When PbF4 (C2/c) is calculated with r2SCAN+D3(BJ), the atomic volume is 13 Å³/atom. In experiments on PbF4 (I4/mmm), the volume is 14.48 Å³/atom (diffraction).
We ran MACE-MPA-0 (machine-learned potential) on HfSrP2O8 (P-3) and found that its atomic volume is 15 Å³/atom.
We ran SG4 on IrRu6 (R-3m) and found that its atomic volume is 13 Å³/atom.
We ran r2SCAN on Sn6Ge5Pb (P3m1) and found that its atomic volume is 30 Å³/atom.
We ran PBEsol on Ni2Ag2W (C2/m) (-2% biaxial strain parallel to (001)) and found that its atomic volume is 14 Å³/atom.
We ran rVV10 on C5H12Cl2N4OZn (P-1) and found that its atomic volume is 10 Å³/atom. Experiment gives C5H12Cl2N4OZn (P-1) a volume of 11.14 Å³/atom (100 K, diffraction).
When PbMgS2 (Pmc21) is calculated with r2SCAN, the atomic volume is 28 Å³/atom.
We ran r2SCAN+rVV10 on C2I4O2Pt2 (C2/c) (under 2 GPa pressure) and found that its atomic volume is 25 Å³/atom.